{"compound": "C₆H₁₈B₃Cl₆N₃Si₃", "space_group": "R3c, no. 161", "method": "r2SCAN+rVV10", "volume [Å³/atom]": 12.6, "observed": "volume 13.68 Å³/atom (diffraction)"}
{"compound": "YZr₂Ru₃", "space_group": "P4/mmm, no. 123", "method": "r²SCAN", "permittivity at 633 nm (ε1)": 0.44, "permittivity at 633 nm (ε2)": 20}
{"compound": "La6N5S", "space_group": "C2/m", "method": "r²SCAN", "plasma frequency [eV]": 2.95, "rms Fermi velocity [×10⁵ m/s]": 6.06, "resistivity times mean free path [×10⁻¹⁶ Ω m²]": 34.9, "lowest plasma frequency [eV]": 2.85, "highest plasma frequency [eV]": 3.09, "resistivity times mean free path along best axis [×10⁻¹⁶ Ω m²]": 31.7}
{"compound": "CrTi3Te6", "space_group": "R-3", "method": "r²SCAN", "site moments (Cr) [μB]": 3.61, "site moments (Te) [μB]": -0.10}
{"compound": "Ba₄BiAsO", "space_group": "Cmcm, no. 63", "method": "r2SCAN+rVV10", "bulk over shear modulus": 1.85, "longitudinal sound speed [km/s]": 3.40, "transverse sound speed [km/s]": 1.90, "mean sound speed [km/s]": 2.12, "Debye temperature [K]": 193, "minimum lattice thermal conductivity [W/(m K)]": 0.38}
{"compound": "Mg₃Pd₂PtZn₃", "space_group": "P6̄2m, no. 189", "method": "r²SCAN", "colour CIELAB (L*)": 83, "colour CIELAB (a*)": -2, "colour CIELAB (b*)": 15, "colour CIELAB (C*)": 15}
{"compound": "Li₂ZnGeO₄", "space_group": "Pmn2₁, no. 31", "method": "r²SCAN", "mean Bader basin volume (Li) [Å³]": 3.0, "mean Bader basin volume (Zn) [Å³]": 10.7, "mean Bader basin volume (Ge) [Å³]": 7.8, "mean Bader basin volume (O) [Å³]": 15.3}
{"compound": "YZr4O9", "space_group": "P1", "method": "r2SCAN shifted to the HSE06 gap", "computed onset above band gap [eV]": 0.13, "onset of direct absorption at 10 per μm [eV]": 1.26, "direct absorption at 589 nm [per μm]": 12, "efficiency of an ideal solar cell 0.5 μm thick by direct absorption [%]": 27.0}
{"compound": "LaPd₆Sb₃", "space_group": "P1, no. 1", "method": "r²SCAN", "mean Bader basin volume (La) [Å³]": 21.3, "mean Bader basin volume (Pd) [Å³]": 18.8, "mean Bader basin volume (Sb) [Å³]": 21.2}
{"compound": "UTeI", "space_group": "Pmmn, no. 59", "method": "r2SCAN+rVV10", "mean Bader charge (U) [e]": 1.76, "mean Bader charge (Te) [e]": -1.13, "mean Bader charge (I) [e]": -0.62}
{"compound": "RaEuBr4", "space_group": "C2/c", "method": "r2SCAN+rVV10", "net moment [μB/atom]": 1.17}
{"compound": "SrAu₃Ge", "space_group": "I4mm, no. 107", "method": "r²SCAN", "electrons per atom (filled shells, Au 5d)": 9.7, "band centre from the Fermi level (filled shells, Au 5d) [eV]": -4.63, "electrons per atom (filled shells, Ge 4s)": 1.6, "band centre from the Fermi level (filled shells, Ge 4s) [eV]": -8.96, "electrons per atom (filled shells, Ge 4p)": 3.4, "band centre from the Fermi level (filled shells, Ge 4p) [eV]": -3.51}
{"compound": "Ca4Au5Sn3", "space_group": "Cm", "method": "r²SCAN", "nearest neighbours (Au–Sn) [Å]": 2.71, "nearest neighbours (Au–Au) [Å]": 2.77, "nearest neighbours (Ca–Au) [Å]": 3.10}
{"compound": "MoNi2Pt9", "space_group": "P4/mmm", "method": "r²SCAN", "log moment slope with log volume": 1.98, "hydrostatic bulk modulus [GPa]": 247}
{"compound": "LiCrPO₄", "space_group": "P2₁/m, no. 11", "method": "r2SCAN+U", "nearest neighbours (P–O) [Å]": 1.53, "nearest neighbours (Li–O) [Å]": 1.93, "nearest neighbours (Cr–O) [Å]": 2.03}
{"compound": "CaFeSiO4·H2O", "space_group": "Cc", "method": "HSE", "sizes of the largest moments within atomic spheres (Fe) [μB]": 3.35}